Computed values

Within r2SCAN, Cd3Hg5S6Se2 in P3m1 is found to have an atomic volume of 26.6 A^3/atom.
VCr3 in Immm was studied in TM, where its atomic volume equals 11.6 A^3/atom.
Within r2SCAN, AuGa2AlAs4 in I-42m is found to have an atomic volume of 23.1 A^3/atom.
LiSn2I5 in C2 (ε_[100] = +2%, uniaxial) was studied in PET-OMAD-S+D3(BJ) (machine-learned potential), where its atomic volume equals 34.7 A^3/atom.
NiPd in R-3m was studied in HSE06 (remark: doubtful), where its atomic volume equals 13.7 A^3/atom.
Within HSE06, NiBi2 in C2/m is found to have an atomic volume of 23.5 A^3/atom.
Ti3Al in Pmmn was studied in r2SCAN, where its atomic volume equals 16.6 A^3/atom. Experimentally, Ti3Al (P63/mmc) has a volume of 16.72 Å³/atom (300 K, diffraction).
Within BEEF-vdW, ZnAgIn2Al6 in Amm2 is found to have an atomic volume of 20.2 A^3/atom.
C4N6 in Cmce (at 4 GPa) was studied in HSE06+D3(BJ), where its atomic volume equals 11.4 A^3/atom. Experiment gives C4N6 (Cmce) at ambient pressure a volume of 14.21 Å³/atom (150 K, diffraction).
Within MACE-MPA-0 (machine-learned potential), NbCu in Cmcm is found to have an atomic volume of 15.2 A^3/atom.
orthorhombic CaZrO3 in Pnma was studied in r2SCAN, where its atomic volume equals 12.9 A^3/atom. When it is measured, the volume is 12.87 Å³/atom (diffraction).
Within r2SCAN, BeCu2SnSeS3 in P1 (pressurized to 20 GPa) is found to have an atomic volume of 16.1 A^3/atom.
Within r2SCAN, rhombohedral Sb ((10-10)-plane biaxial strain: +1.5%) is found to have an atomic volume of 32.2 A^3/atom. Experiment gives unstrained Sb (R-3m) a volume of 30.14 Å³/atom (diffraction).
Within PBEsol, In2AuSn2 in P3m1 is found to have an atomic volume of 25.6 A^3/atom.
Within LDA, MgHg2ZnSe4 in R3m is found to have an atomic volume of 25.9 A^3/atom.
Within r2SCAN, Na2Be2PAs in P-6m2 is found to have an atomic volume of 17.8 A^3/atom.
Mg2Pd in I4/mcm was studied in PBEsol, where its atomic volume equals 18.7 A^3/atom.
Within HSE06+D3(BJ), Sc4Se3SCl4 in Fmm2 is found to have an atomic volume of 23.3 A^3/atom.
Al4ZrSiO10 in Amm2 was studied in PBEsol, where its atomic volume equals 10.2 A^3/atom.
Be2ZnHgS4 in P-42m was studied in PBEsol+U, where its atomic volume equals 17.7 A^3/atom.
MgRh2NiC in P4/mmm was studied in OFR2, where its atomic volume equals 12.3 A^3/atom.
Mg3Ni4Pd2Sb3 in Imm2 was studied in BLYP, where its atomic volume equals 16.9 A^3/atom.
TiZrMo4 in F-43m was studied in r2SCAN, where its atomic volume equals 17.5 A^3/atom.
AuAsTe4 in C2/m (ε_[100] = -1.5%, uniaxial) was studied in r2SCAN, where its atomic volume equals 26.9 A^3/atom.
Within AM05, Zr3Nb3C4 in C2 is found to have an atomic volume of 13.8 A^3/atom.
Within PBEsol+D3(BJ), ordered MgS0.25Te0.75 in Cm ((001)-plane biaxial strain: -1%) is found to have an atomic volume of 29.0 A^3/atom.
Within HSE06, Ag2CdSiS3Se in Cm is found to have an atomic volume of 23.3 A^3/atom.
BaAgIn6 in P4/mmm was studied in vdW-DF3-opt2, where its atomic volume equals 27.8 A^3/atom.
Within vdW-DF3-opt1, Ag2ZnSnS4 in I-42m ((110)-plane biaxial strain: +0.5%) is found to have an atomic volume of 22.6 A^3/atom.
Within r2SCAN, HfPt2Au in I4/mmm (+0.5% biaxial strain in the (001) plane) is found to have an atomic volume of 16.7 A^3/atom.
Sc3C2 in R-3m was studied in PET-OMat-S (machine-learned potential), where its atomic volume equals 16.7 A^3/atom.
Within PBEsol, SnSiC in P-3m1 is found to have an atomic volume of 17.7 A^3/atom.